According to r²SCAN, hexagonal Zr5ZnSb3 (P6_3/mcm, no. 193) has a lattice parameter along the a axis of 8.638 Å and a cell length c of 5.850 Å. When Zr5ZnSb3 (P63/mcm) is measured, a = 8.555, c = 5.82 Å (Hf5Sn3Cu type).

According to r2SCAN+rVV10, neutral V_Li in tetragonal LiBaBi (P4/nmm, no. 129) (cell size N_atoms = 24) has a computed width of the largest electronic gap close to E_F of 0.511 eV and a computed occupied-unoccupied gap of 0.000 eV.

At the r2SCAN+SOC level, the B1 YS(001) surface (thickness t = 16.4 Å) (remark: doubtful: it includes the strain energy of another functional's geometry) shows an E_surf of 0.68 J/m2.

According to HISS, a thin film exposing the (100) face of Fe4Ni5 (around 11 Å thick, {110} surface in the parent cubic setting, substitutional Co on the outermost Fe sites) (remark: doubtful: the cells may be in different spin or electronic states, so their differences needn't come from the stated change) has an E_vac − E_F of 4.09 eV.

At the HSE level, the (110) surface of BaGa2Si2 (Cmcm) (11.9 Å film) shows an E_vac − E_F of 3.00 eV.

At the r²SCAN level, neutral V_Ni (12-fold site) in tetragonal Ni5InP (P4/mmm, no. 123) (28-atom supercell, referenced to the pure elements) shows a formation energy E_f of 0.52 eV.

According to r²SCAN, Fe_Ge in alpha-GeTe (doped with 12.5% iron) has a max. atomic spin moment m_s of 3.408 μ_B.

At the r²SCAN level, the orthorhombic PtSnTe(100) surface (Pca2_1, no. 29) (thickness t = 9.7 Å) shows a nearest-neighbor distance averaged over all atoms of 2.621 Å, a height difference between the highest and lowest nuclei in the film of 8.225 Å and a shortest interatomic distance of 2.550 Å.

At the GGA-PBEsol level, alpha-PbO2 shows a lattice parameter along the a axis of 5.066 Å, a cell length b of 5.932 Å and a cell length c of 5.479 Å. As measured, it has a = 4.947, b = 5.951, c = 5.497 Å (diffraction, on the paper's own axes).

According to r²SCAN, La_Y in cubic YRhSb (F-43m, no. 216) (substitution level 1/8) has a lattice parameter along the a axis of 6.551 Å, a ⟨d_NN⟩ (dopant site, 4-fold coordination) of 2.885 Å and a relative change in volume per atom of 1.372 %.

At the v2-sregTM level, a thin film exposing the (110) face of VPt8 (≈12-Å-thick layer) shows an average DOS within approximately ±0.2 eV of the Fermi level of 1.060 states/eV per atom.

According to r2SCAN+rVV10, the (110) surface of Cu2O3 (Fdd2) (14.9 Å film) has an E_surf of 1.78 J/m2.